Simulation summary

crystal; space group; system; experimental value; theory; remark; result
tetragonal ScInTe2; I4/mcm; -; -; r2SCAN+rVV10; -; calculated bandgap 0.74 eV
rhombohedral Sc3Zr6C8; R3; interstitial He (He_i); -; r2SCAN meta-GGA; -; "single-atom helium binding energy in the host -0.77 eV; lattice volume expansion due to a single helium interstitial 3.1 Å3; change in total magnetization of the cell upon insertion of one He atom -0.54 μB"
Ca4GeSi; Pmc21; (010) surface; -; r2SCAN meta-GGA; -; r2SCAN energy change on adsorption of NH3 without dissociation -0.79 eV
cubic Os2VGa; Fm-3m; -; -; r2SCAN meta-GGA; -; K_0 295 GPa
PdTi39N40; I4/m; neutral N vacancy; -; r2SCAN meta-GGA; -; total magnetic moment difference (cell with one vacancy minus perfect cell) 0.00 μB
triclinic Cu5Al25TeS39; P1; -; -; r2SCAN+rVV10; -; V/N 20.3 Å³ per atom
triclinic LiVO3; P-1; -; LiVO3 (C2/c): density = 3.005 g/cm³ (single crystal, Archimedes); r2SCAN+U; -; "crystallographic density D_x 2.89 g/cm³; E_compound − E_competing phases -6 meV per atom"
PbTi2O6; C2/m; (001) surface; -; r2SCAN meta-GGA; -; specific surface energy 1.03 J/m²
orthorhombic Ir2Si; Pnma; (111)-oriented surface; -; r2SCAN meta-GGA; -; work function 5.10 eV
α-Li3N; -; -; -; HSE06 hybrid DFT; -; calculated smallest direct band-gap energy E_g,dir 2.22 eV
Fe5Ge4; I4/m; -; -; r2SCAN meta-GGA; -; "max. atomic moment 2.86 μB; volume magnetization μ_0M 0.98 T; absolute value of the spin polarization at E_F 5 %; E(lowest non-FM order) − E(FM) 7 meV per magnetic atom"
tetragonal BeHf8Te4; I-42m; -; -; r2SCAN+rVV10; -; "crystallographic density D_x 10.52 g/cm³; cohesive energy 5.58 eV/atom; DOS at the Fermi level 0.30 per eV per atom"
hexagonal Ti2TaN3; P6_3/mmc; (20-21)-oriented surface; -; r2SCAN meta-GGA; -; specific surface energy 2.74 J/m²
BaSnS2; P21/c; -; band gap = 2.4 eV (monoclinic), density = 4.65 g/cm³ (monoclinic, calculated from X-ray cell); HSE06+D3; -; "calculated smallest direct band-gap energy E_g,dir 2.32 eV; bandgap calculated with spin–orbit coupling (SOC) 2.16 eV; crystallographic density D_x 4.97 g/cm³; E_compound − E_competing phases 86 meV per atom"
cubic pyrochlore Tm2Ge2O7; -; -; -; r2SCAN meta-GGA; -; "shear modulus 133 GPa; Young's modulus E 333 GPa"
BaAc4NiS4; Pmmn; (001) surface, no spin; -; r2SCAN meta-GGA; -; specific surface energy 0.34 J/m²
C11b NbSi2; I4/mmm; (105)-oriented surface; NbSi2 (P6222): work function = 4.19 eV (298 K); r2SCAN meta-GGA; -; work function 4.35 eV
zinc-blende InAs; F-43m; -; volume = 27.79 Å³/atom (diffraction); r2SCANh; -; V/N 28.2 Å³ per atom
cubic Cu2AlO4; Fd-3m; (100)-oriented surface; -; r2SCAN meta-GGA; -; specific surface energy 0.80 J/m²
cubic Fe11B3; Fm-3m; (111)-oriented surface; -; r2SCAN meta-GGA; -; work function 4.11 eV
triclinic Y15CdIn15SiO48; P1; -; -; HSE06 hybrid DFT; -; net spin moment 0.00 μ_B/atom
ErW7Ir2; P4/mmm; -; -; r2SCAN meta-GGA; -; K_0 260 GPa
ordered inverse spinel MgGa2O4; P4_122; -; -; HSE06 hybrid DFT; -; calculated smallest direct band-gap energy E_g,dir 4.86 eV
monoclinic SrAlTaO5; C2/c; (100)-oriented surface, against: GaN; -; band alignment (HSE06, as a correction to r2SCAN); about 0.5 eV less on a face of like energy; HSE06 VBO for holes coming from GaN 1.28 eV